Computed values

With DFT-PBEsol, we obtain for KCs3F4 [Pm-3m] a calculated density of 4.274 g/cc, a mean nearest-neighbour (NN) spacing of 2.922 angstrom, a lattice parameter along the a axis of 5.845 angstrom, an average bond length from Cs to its 6 closest atoms of 2.922 angstrom and an average bond length from K to its 6 closest atoms of 2.922 angstrom.
With DFT-PBEsol, we obtain for Sn4Ni4Ti3Hf [P-43m] a calculated density of 8.280 g/cc, a mean nearest-neighbour (NN) spacing of 2.552 angstrom, a lattice parameter along the a axis of 5.915 angstrom, an average bond length from Hf to its 4 closest atoms of 2.589 angstrom and an average bond length from Ti to its 4 closest atoms of 2.552 angstrom.
Calculations on GaSrGeH [P3m1] with DFT-PBEsol yield a calculated density of 5.161 g/cc, a mean nearest-neighbour (NN) spacing of 2.110 angstrom, a lattice parameter along the a axis of 4.202 angstrom, a c lattice constant of 4.860 angstrom and an average nearest-neighbor distance at the 3-coordinate Sr site of 2.460 angstrom.
Calculations on SbAl [I4_1/amd] with DFT-PBEsol yield a calculated density of 5.530 g/cc, a mean nearest-neighbour (NN) spacing of 2.877 angstrom, a lattice parameter along the a axis of 4.068 angstrom, a c lattice constant of 10.79 angstrom and an average nearest-neighbor distance at the 12-coordinate Sb site of 3.212 angstrom. Measurements on SbAl (F-43m) find a density of 4.26 g/cm³ (300 K).
Calculations on NbTaVC3 [I4mm] with DFT-PBEsol yield a calculated density of 9.623 g/cc, a mean nearest-neighbour (NN) spacing of 2.128 angstrom, a lattice parameter along the a axis of 3.084 angstrom, a c lattice constant of 13.09 angstrom and an average nearest-neighbor distance at the 6-coordinate V site of 2.169 angstrom.
With DFT-PBEsol, we obtain for Cd4SeTe3 [P-4m2] a calculated density of 5.795 g/cc, a mean nearest-neighbour (NN) spacing of 2.753 angstrom, a lattice parameter along the a axis of 4.530 angstrom and an average nearest-neighbor distance at the 4-coordinate Cd site of 2.769 angstrom.
Calculations on RbCsO6Br2 [R3m] with DFT (r2SCAN) yield a calculated density of 4.130 g/cc, a mean nearest-neighbour (NN) spacing of 1.965 angstrom, a lattice parameter along the a axis of 6.367 angstrom, a c lattice constant of 16.29 angstrom, an average bond length from Rb to its 9 closest atoms of 3.187 angstrom and an average bond length from Cs to its 9 closest atoms of 3.209 angstrom.
Calculations on AuLi3 [Fm-3m] (-3% uniaxial deformation along [001]) with DFT (r2SCAN) yield a calculated density of 5.921 g/cc, a mean nearest-neighbour (NN) spacing of 2.708 angstrom, a shortest center-to-vertex distance in the Li coordination polyhedron of 2.708 angstrom, a longest center-to-vertex distance in the Li coordination polyhedron of 2.708 angstrom and a mean transverse strain ε_trans of 1.411 %.
Calculations on WB2 [R-3m] with DFT-PBEsol yield a calculated density of 12.56 g/cc, a mean nearest-neighbour (NN) spacing of 1.931 angstrom, a lattice parameter along the a axis of 2.999 angstrom, a c lattice constant of 20.92 angstrom and an average nearest-neighbor distance at the 10-coordinate W site of 2.335 angstrom. When WB2 (hexagonal) is measured, the density is 12.75 g/cm³.
With DFT-PBEsol, we obtain for CaLi3 [Pm-3m] a calculated density of 0.952 g/cc, a mean nearest-neighbour (NN) spacing of 3.349 angstrom, a lattice parameter along the a axis of 4.736 angstrom, an average bond length from Ca to its 12 closest atoms of 3.349 angstrom and an average bond length from Li to its 12 closest atoms of 3.349 angstrom.
Calculations on AuCu3-type In3Y [Pm-3m] (ε_biax = -3% in the (001) plane) with DFT-PBEsol yield a calculated density of 7.852 g/cc, a mean nearest-neighbour (NN) spacing of 3.131 angstrom, a shortest center-to-vertex distance in the In coordination polyhedron of 3.131 angstrom, a longest center-to-vertex distance in the In coordination polyhedron of 3.219 angstrom and a strain component in the direction normal to (001) of 2.354 %.
Calculations on 2H-YCuO2 with DFT-PBEsol yield a calculated density of 5.082 g/cc, a mean nearest-neighbour (NN) spacing of 1.921 angstrom, a lattice parameter along the a axis of 3.512 angstrom, a c lattice constant of 11.29 angstrom and an average nearest-neighbor distance at the 6-coordinate Y site of 2.268 angstrom. As measured, it has a = 3.522, c = 11.42 Å (powder).
With DFT (r2SCAN), we obtain for A15 SnV3 a calculated density of 7.505 g/cc, a mean nearest-neighbour (NN) spacing of 2.540 angstrom, a lattice parameter along the a axis of 4.935 angstrom and an average nearest-neighbor distance at the 12-coordinate Sn site of 2.759 angstrom. Experiment gives it a = 4.96 Å (beta-W type, polycrystal, X-ray diffraction).
With DFT-PBEsol, we obtain for ZnNa2 [I4/mcm] a calculated density of 2.390 g/cc, a mean nearest-neighbour (NN) spacing of 2.933 angstrom, a lattice parameter along the a axis of 7.928 angstrom, a c lattice constant of 4.923 angstrom and an average nearest-neighbor distance at the 10-coordinate Zn site of 3.068 angstrom.
Calculations on LiZnP [F-43m] (-1% uniaxial strain along [001]) with DFT-PBEsol yield a calculated density of 3.756 g/cc, a mean nearest-neighbour (NN) spacing of 2.457 angstrom, a shortest center-to-vertex distance in the Zn coordination polyhedron of 2.457 angstrom, a longest center-to-vertex distance in the Zn coordination polyhedron of 2.457 angstrom and a mean transverse strain ε_trans of 0.225 %.
With DFT (r2SCAN), we obtain for HgK2O2 [I4/mmm] a calculated density of 4.838 g/cc, a mean nearest-neighbour (NN) spacing of 2.250 angstrom, a lattice parameter along the a axis of 3.899 angstrom, a c lattice constant of 14.04 angstrom and an average nearest-neighbor distance at the 5-coordinate K site of 2.757 angstrom. Experimentally, it has a = 3.928, c = 13.88 Å (diffraction).
Calculations on Mo2NbTa [P2/m] with DFT-PBEsol yield a calculated density of 11.85 g/cc, a mean nearest-neighbour (NN) spacing of 2.741 angstrom, a lattice parameter along the a axis of 2.802 angstrom, a unit-cell parameter b of 4.455 angstrom, a c lattice constant of 5.304 angstrom and a conventional-cell β of 99.51 °.
Calculations on NbRh2Al [P4/mmm] with DFT-PBEsol yield a calculated density of 9.507 g/cc, a mean nearest-neighbour (NN) spacing of 2.615 angstrom, a lattice parameter along the a axis of 2.868 angstrom, a c lattice constant of 6.914 angstrom and an average nearest-neighbor distance at the 14-coordinate Rh site of 2.838 angstrom.
With DFT-PBEsol, we obtain for Na [Im-3m] a calculated density of 1.051 g/cc. Measurements on it find a density of 0.9712 g/cm³ (bcc, 293 K).
With DFT-PBEsol, we obtain for B2 AlRh a calculated density of 8.214 g/cc, a mean nearest-neighbour (NN) spacing of 2.574 angstrom, a lattice parameter along the a axis of 2.972 angstrom and an average nearest-neighbor distance at the 8-coordinate Al site of 2.574 angstrom. As measured, it has a density of 8.1 g/cm³ (X-ray) and a = 2.981 Å (B2).
Calculations on Cu4I3Br [P-43m] with DFT-PBEsol yield a calculated density of 5.897 g/cc, a mean nearest-neighbour (NN) spacing of 2.505 angstrom, a lattice parameter along the a axis of 5.860 angstrom, an average bond length from Br to its 4 closest atoms of 2.472 angstrom and an average bond length from I to its 4 closest atoms of 2.560 angstrom.
With DFT-PBEsol, we obtain for hcp Cd [P63/mmc] a calculated density of 8.986 g/cc, a mean nearest-neighbour (NN) spacing of 2.997 angstrom, a lattice parameter along the a axis of 2.997 angstrom, a c lattice constant of 5.343 angstrom and an average nearest-neighbor distance at the 12-coordinate Cd site of 3.090 angstrom. In experiments on it, the density is 8.6 g/cm³ (hexagonal) and a = 2.979, c = 5.616 Å (hcp, polycrystal, 298 K, powder x-ray diffraction).
Calculations on TaP [P-6m2] with DFT-PBEsol yield a calculated density of 11.35 g/cc, a mean nearest-neighbour (NN) spacing of 2.519 angstrom, a lattice parameter along the a axis of 3.285 angstrom, a c lattice constant of 3.316 angstrom and an average nearest-neighbor distance at the 6-coordinate P site of 2.519 angstrom. In experiments on TaP (I41md), the density is 11.143 g/cm³ (X-ray).
Calculations on anatase-type SnO2 [I41/amd] with DFT-PBEsol yield a calculated density of 6.050 g/cc, a mean nearest-neighbour (NN) spacing of 2.065 angstrom, a lattice parameter along the a axis of 4.015 angstrom, a c lattice constant of 10.26 angstrom and a min. NN distance for Sn of 2.065 angstrom. Experimentally, SnO2 (cassiterite, P42/mnm) has a density of 6.95 g/cm³ (single crystal).